GW (G₀W₀@r2SCAN) run on cubic antiperovskite Mg₃SbN, start: r²SCAN finished: computed band gap = 1.76 eV [expt.: Mg3SbN (Pm-3m): smallest direct gap = 1.3 eV (film, 295 K, optical absorption onset)]
HSE06 run on cubic CaSc₂O₄ (Fd3̄m) finished: computed band gap = 5.57 eV
HSE06 run on Ba4Sc2Hf2O11 (P4/mmm) finished: computed band gap = 3.22 eV
HSE06 run on Bi2P3N7 (P-421m) finished: computed band gap = 2.98 eV
HSE06 run on monoclinic Ba₂LaSbO₆ (C2/m) finished: computed band gap = 5.80 eV
r2SCAN run on NbC (P-6m2) finished: computed band gap = 0.00 eV [expt.: NbC (NaCl type, Fm-3m): band gap = 0 eV (a metal, no gap)]
r2SCAN run on Sr2Pb2Ti3O10 (Imm2) finished: computed band gap = 2.49 eV
HSE06 run on orthorhombic Gd₂HfO₅ (Cmcm) finished: computed band gap = 5.43 eV